Task: estimate the PBEsol result for Ca2Ge (Fm-3m).
Answer: volume 30 Å³ per atom
Measurements on Ca2Ge (P63mc) find a volume of 31.39 Å³/atom (diffraction).

Q: What does PBEsol give for L12 trinickel silicide (remark: doubtful)?
A: The density of states within about 0.2 eV of the Fermi level is 0.453 states/eV per atom.

Task: estimate the optB88-vdW result for ordered Cd0.5Zn0.5Se (R3m).
Answer: lowest optical phonon at the zone centre (negative if imaginary) 49.70 cm⁻¹

Task: estimate the WC result for rock-salt InN (Fm-3m) (remark: doubtful).
Answer: density of states within about 0.4 eV of the Fermi level 0.029 states/eV per atom

Q: What does PBEsol give for HgAs2O6 (P-31m)?
A: The lattice constant a is 4.907 Å, the lattice constant c is 5.009 Å, the density is 7.097 g/cm³ and the mean distance to the nearest neighbour is 1.911 Å.
When it is measured, a = 4.85, c = 4.985 Å (293 K, diffraction).

Task: estimate the r2SCAN result for PtAl (I4_1/amd).
Answer: resistivity times mean free path, ρλ (in the basal plane) 12.31 10⁻¹⁶ Ω m² and resistivity times mean free path, ρλ (along c) 21.37 10⁻¹⁶ Ω m²

Q: What does PBEsol give for zinc-blende CdTe (F-43m) (at 4 GPa) (remark: without LO-TO splitting)?
A: The top optical phonon is 163 cm⁻¹.
When CdTe (F-43m) at ambient pressure is measured, the highest zone-centre phonon is 141 cm⁻¹ (Raman scattering).

Q: What does PBEsol give for Li2Zn2AsP (P-4m2) (2 + 2 superlattice)?
A: The density is 4.314 g/cm³, the mean distance to the nearest neighbour is 2.493 Å, the lattice constant a is 4.083 Å, the lattice constant c is 11.57 Å, the mean distance from P to its 8 nearest neighbours is 2.479 Å and the mean distance from As to its 8 nearest neighbours is 2.525 Å.